At the SevenNet-l3i5 (machine-learned potential) level, ordered MnS$_{0.5}$Se$_{0.5}$ (C222) (under +2.25% shear between [001] and [100]) (remark: doubtful) shows a strain-induced change in total energy of 0.514 meV atom⁻¹ and a stress in shear of 0.304 GPa.

According to DFT (LDA), GeGa$_{2}$Te$_{4}$ (R3m) ((0001) in-plane biaxial strain of +1.6%) has an electronic DOS in a window of about ±0.2 eV centered on the Fermi energy of 0.299 states/eV per atom, a strain-induced change in total energy of 4.273 meV atom⁻¹ and an average in-plane normal stress (+ tensile, − compressive) of 1.477 GPa.

At the PET-OMat-S (machine-learned potential) level, Al$_{2}$Zn$_{2}$Cs (I4/mmm) (remark: without LO-TO splitting) shows an ω$_{max}$(Γ) of 207 cm⁻¹.

According to HSE06@PBE, a freestanding sheet of ordered Hf$_{0.5}$Zr$_{0.5}$O$_{2}$ has a theoretical direct band gap of 6.700 eV.

According to MACE-MPA-0 (machine-learned potential), SnSiN$_{2}$O (Cc) (remark: without LO-TO splitting) has an ω$_{max}$(Γ) of 903 cm⁻¹.

According to DFT (PBEsol), zinc-blende BAs has a unit-cell parameter a of 4.778 Å, a crystal density of 5.222 g cm⁻³ and a nearest-neighbor distance averaged over all atoms of 2.069 Å. In experiments on it, a = 4.777 Å (cubic, 298 K) and the density is 5.22 g/cm³ (zincblende, 300 K).

According to HSE06@PBE, ilmenite NbLiO$_{3}$ ((0001) in-plane biaxial strain of -2.25%) has a theoretical direct band gap of 5.884 eV. As measured, unstrained NbLiO3 (R3c) has a smallest direct gap of 4.3 eV (single crystal, 298 K, direct transition).

At the DFT (PBE) level, alpha-MoSi$_{2}$ ((110) in-plane biaxial strain of -1%) shows a (110) out-of-plane strain of 0.346 %.

At the PBE+D3(BJ) level, In5AlBi6 (P-4m2) shows a theoretical E$_{gap}$ of 0.00 eV.

According to PET-OMAD-S (machine-learned potential), Sc4AlInN6 (C2/m) (+1% uniaxial strain along [010], other dimensions held) has a strain-induced change in total energy of 1.300 meV atom⁻¹ and a uniaxial stress (tension positive) of 3.811 GPa.

According to DFT (PBE), RuSrS$_{3}$ (Pm$\bar{3}$m) has a crystal density of 4.412 g cm⁻³, a nearest-neighbor distance averaged over all atoms of 2.572 Å, a unit-cell parameter a of 4.751 Å and a mean S-site bond distance (CN = 2) of 2.375 Å.

According to PET-OMat-S+D3(BJ) (machine-learned potential), TaVO5 (I4mm) has an atomic volume of 17.4 Å³ per atom. In experiments on TaVO5 (Pnma), the volume is 16.19 Å³/atom (diffraction).